Calculated properties

Crystal  Symmetry  Case  Method  Result  experiment
rhombohedral CaCu2Ni  R3m  -  DFT-r2SCAN  volume 17.4 Å3/atom  -
β-NaFeO2-type GeN2Zn  -  [100] axis strained uniaxially by -1%  DFT-PBEsol  volume 11.3 Å3/atom  unstrained GeN2Zn (Pna21): volume = 11.40 Å³/atom (diffraction)
orthorhombic MgRh2Y2  Immm  pressure: 1.5 GPa  DFT-r2SCAN  lowest optical phonon frequency at Γ (imaginary shown as negative) 106.0 cm-1  -
cubic BCo3Hf  Pm-3m  -  DFT-PBEsol  lowest optical phonon frequency at Γ (imaginary shown as negative) 126.4 cm-1  -
tetragonal HgMg2S4Zn  I-42m  -  PBEsol+U  calculated Eg 1.78 eV  -
rhombohedral AlSc4Zn3  R-3m  -  PET-MAD-S 1.6 (machine-learned potential)  bulk modulus K 72 GPa  -
Ba3In2O6  I4/mmm  -  MS1  calculated Eg^dir 1.857 eV  -
CaPtGeSi2  I4mm  on the lattice of CaNiGeSi2  DFT-r2SCAN  lowest optical phonon frequency at Γ (imaginary shown as negative) 101.7 cm-1  -
Sc2AuZnSi2  P-6m2  on the lattice of La2AuZnSi2  DFT-PBEsol  density of states N(E) averaged over approximately EF ± 0.2 eV 0.720 states/eV per atom  -
tetragonal Hf2MnRh  P4/mmm  [110] axis strained uniaxially by +1.6%  DFT-r2SCAN  unit-cell edge length a 3.206 Å; cell length c 6.374 Å; crystallographic density Dx 13.05 g/cm3; ⟨dNN⟩ 2.729 Å; shortest bond length from Mn to its first coordination sphere 2.707 Å; maximum distance from Mn to its first-shell neighbors 2.750 Å  -
Y3PtZn2  P-3m1  -  DFT-PBEsol  (ρλ)_ab 15.70 10⁻¹⁶ Ω m²; ρ0λ along c 22.42 10⁻¹⁶ Ω m²; ν (Hill average) 0.304; vL (polycrystal) 4.191 km s⁻¹; transverse wave speed cT in a polycrystalline solid 2.225 km s⁻¹; Debye temperature from elastic wave velocities 267.2 K  -
hexagonal AgAlCu2  P-6m2  -  DFT-PBEsol  density of states N(E) averaged over approximately EF ± 0.2 eV 0.217 states/eV per atom; average vF 9.500 10⁵ m/s; polycrystalline shear modulus in the Voigt-Reuss-Hill approximation 52.16 GPa; Hill-averaged Young's modulus 138.2 GPa; C11 204.4 GPa; C12 100.2 GPa  -